DFT results

According to HSE06, BaCaTi$_{2}$O$_{6}$ in P4/mmm has a theoretical band gap E$_{g}$ of 3.22 eV.

Experimentally, BaZrO3 (Pm-3m) has a band gap of 5.0 eV (perovskite, powder, optical spectroscopy). At the HSE06@PBE level, cubic BaZrO3 in Pm-3m shows a theoretical band gap E$_{g}$ of 5.04 eV.

According to LDA, Cd$_{4}$Hg$_{2}$SeTe$_{5}$ in P3m1 (-1.2% equibiaxial strain in (0001)) has a theoretical band gap E$_{g}$ of 0.00 eV.

According to PBEsol, Li$_{2}$SrNb$_{2}$O$_{7}$ in I4/mmm (-1% equibiaxial strain in (001)) has a theoretical band gap E$_{g}$ of 1.57 eV.

According to GW (G0W0@PBE), full-Heusler NbFe$_{2}$Al in Fm$\bar{3}$m (+1.5% equibiaxial strain in (001)) has a theoretical band gap E$_{g}$ of 0.00 eV.

At the r²SCANh level, Hg$_{2}$SSe in P3m1 (remark: doubtful: the k-mesh, or the interpolation on it, may be too coarse) shows a theoretical band gap E$_{g}$ of 0.25 eV.

According to HSE06@PBE, ZrGeHf2O8 in P3 (at 8 GPa) has a theoretical band gap E$_{g}$ of 6.04 eV.

At the PBEsol level, TaPO in C2/m shows a theoretical band gap E$_{g}$ of 0.00 eV.

Experiment gives InS (orthorhombic, Pnnm) a band gap of 1.9 eV. According to r²SCAN+D3(BJ), InS in P63/mmc has a theoretical band gap E$_{g}$ of 1.27 eV.

According to PBE+D3(BJ), InGaSe2Te in R3m (on the lattice of BiGaSe2Te) has a theoretical band gap E$_{g}$ of 0.00 eV.

At the HSE06@PBE level, CsRbLi4Cl6 in C2/m (+1% biaxial strain in the (001) plane) shows a theoretical band gap E$_{g}$ of 6.36 eV.

According to WC, SrCN$_{2}$ in R$\bar{3}$m has a theoretical band gap E$_{g}$ of 0.00 eV.

At the LDA level, Cu$_{2}$NiTi$_{3}$S$_{8}$ in R$\bar{3}$m (-0.8% equibiaxial strain in (0001)) shows a theoretical band gap E$_{g}$ of 0.00 eV.

Experimentally, unstrained BiNiO3 (triclinic distorted perovskite, P-1) has a band gap of 1.1 eV (powder, soft X-ray emission and absorption). According to revPBE, BiNiO3 in R3c (+1.6% biaxial strain in the (0001) plane) has a theoretical band gap E$_{g}$ of 0.00 eV.

According to PBEsol, Ga3AlAs3Bi in Amm2 has a theoretical band gap E$_{g}$ of 0.00 eV.

According to HSE06@PBE, Al$_{4}$TeSe$_{2}$S in P3m1 (with the lattice vectors of Ga$_{4}$TeSe$_{2}$S) has a theoretical band gap E$_{g}$ of 1.36 eV.

According to r²SCAN+D4, Lu2InGaO6 in P-6m2 has a theoretical band gap E$_{g}$ of 2.62 eV.

According to PBEsol, YInN$_{2}$ in P3m1 has a theoretical band gap E$_{g}$ of 0.55 eV.

At the GW (G0W0@PBEsol) level, Zn$_{2}$SnSiO$_{6}$ in R3 shows a theoretical band gap E$_{g}$ of 4.17 eV.

At the PBEsol level, Mo2SSe2Te in P-3m1 shows a theoretical band gap E$_{g}$ of 0.22 eV.

According to WC, TiNbRu$_{2}$ in P4/mmm (+2% equibiaxial strain in (001), other strain components zero) has a theoretical band gap E$_{g}$ of 0.00 eV.

At the LDA level, La$_{3}$Co$_{2}$ in R$\bar{3}$ shows a theoretical band gap E$_{g}$ of 0.00 eV.

When Si3N4 (Fd-3m) is measured, the band gap is 4.8 eV (c (cubic)). According to HSE06@PBE, spinel Si$_{3}$N$_{4}$ has a theoretical band gap E$_{g}$ of 4.77 eV.

In the lab, unstrained AlCu (body-centered orthorhombic) shows a band gap of 0 eV (metallic, no gap). According to rVV10, AlCu in R-3m (+1.2% uniaxial strain along [0001]) has a theoretical band gap E$_{g}$ of 0.00 eV.